Simulation summary

## Mg1 S1 in P6₃mc, hexagonal
HSE06@PBE results
calculated minimum direct energy gap: 4.488 eV

## As2 Be2 Ca1 in P3̄m1, trigonal
GW (G0W0 from PBE) results
calculated band gap E_g: 1.39 eV

## Ag1 In2 in R3m, rhombohedral, uniaxial strain ε = -0.75% along [112̄0]
DFT-PBE results
average transverse strain: 0.355 %

## Co1 Ge3 K1 O8 in C2, monoclinic
DFT-r2SCAN results
largest atomic spin magnetic moment: 3.000 Bohr magnetons

## cotunnite-type CaH₂, (010) in-plane biaxial strain of -2.4%
DFT-PBE results
lattice parameter a: 5.760 angstrom
b: 3.622 angstrom
unit cell dimension c: 6.603 angstrom
ρ_calc: 2.030 g/cc
mean nearest-neighbour (NN) spacing: 2.259 angstrom
shortest bond length from Ca to its first coordination sphere: 2.216 angstrom
experimental value: CaH2 (Pnma): a = 5.925, b = 3.581, c = 6.776 Å (diffraction, on the paper's own axes); unstrained CaH2 (orthorhombic, Pnma): density = 1.9 g/cm³ (calculated from unit cell)

## Mn4 Se1 Te3 in R3̄m, rhombohedral
DFT-PBE results
CBM effective mass: 0.25 m0

## C4 V3 W1 in P3̄m1, trigonal
PET-MAD-S 1.6 (machine-learned potential) results
enthalpy of formation: -0.28 eV/atom

## B1 In1 N2 in P6̄m2, hexagonal
DFT (LDA) results
V/N: 16.4 Å^3/atom

## Cs2 F6 Pb1 Sn1 in P4/mmm, tetragonal
DFT (LDA) results
directionally averaged hole effective mass (harmonic mean): 0.276 m0

## C2 Hf2 N1 Zr1 in P3m1, trigonal
r2SCAN+rVV10 results
DOS near E_F (about ±0.2 eV): 0.153 states/eV per atom

## C2 Si1 Ti1 in P3m1, trigonal
PET-MAD-S 1.6 (machine-learned potential) results
shear modulus (VRH average): 105.9 GPa
E_Hill: 266.3 GPa
C11: 356.5 GPa
C12: 104.0 GPa
C13: 86.85 GPa
C33: 379.9 GPa

## Pb1 S1 Zr1 in P4/nmm, tetragonal, -4.5% (001) biaxial strain, out-of-plane dimension fixed
DFT-PBEsol results
mean nearest-neighbour (NN) spacing: 2.627 angstrom
shortest bond length from S to its first coordination sphere: 2.598 angstrom
longest center-to-vertex distance in the S coordination polyhedron: 2.757 angstrom

## PbHgSSe in Pmm2
DFT-PBE results
remark: doubtful
DOS near E_F (about ±0.2 eV): 0.102 states/eV per atom

## Fe2PdPt3Ni2 in Pmmm
rVV10 results
calculated band gap E_g: 0.00 eV

## Cd1 Mg1 O3 Zn1 in Cm, monoclinic
HSE03 results
calculated minimum direct energy gap: 2.191 eV

## hexagonal close-packed Ru
rSCAN results
calculated band gap E_g: 0.00 eV
experimental value: band gap = 0 eV (a metal, no gap)

## CdZnO2 in R3m, +3% biaxial strain in the (10-10) plane
DFT-PBE results
V/N: 14.8 Å^3/atom

## B8 AlP
DFT-PBEsol results
ρ_calc: 3.027 g/cc
mean nearest-neighbour (NN) spacing: 2.514 angstrom
lattice parameter a: 3.571 angstrom
unit cell dimension c: 5.759 angstrom
minimum nearest-neighbour distance for Al: 2.514 angstrom
experimental value: AlP (cubic, F-43m): density = 2.4 g/cm³ (300 K)

## Ag3 Co1 in P6̄m2, hexagonal
DFT-PBE results
V/N: 16.2 Å^3/atom

## huanzalaite (MgWO₄), (010) in-plane biaxial strain of -3%
HSE06@PBE results
calculated band gap E_g: 5.05 eV
experimental value: unstrained MgWO4 (wolframite, P2/c): band gap = 4.06 eV (direct, optical absorption)

## L12 NbRh₃
DFT-PBEsol results
compression modulus: 284 GPa

## I1 Ir2 La2 in P6₃/mmc, hexagonal
DFT-PBE results
remark: without LO-TO splitting
highest-frequency Γ mode without LO–TO splitting: 209 cm⁻¹

## orthorhombic ZnSiN₂
DFT-PBEsol results
static k value: 9.6

## Al2 Cu1 Ti1 in Imm2, orthorhombic, uniaxial strain ε = +3% along [010]
SevenNet-0 (machine-learned potential) results
V/N: 15.0 Å^3/atom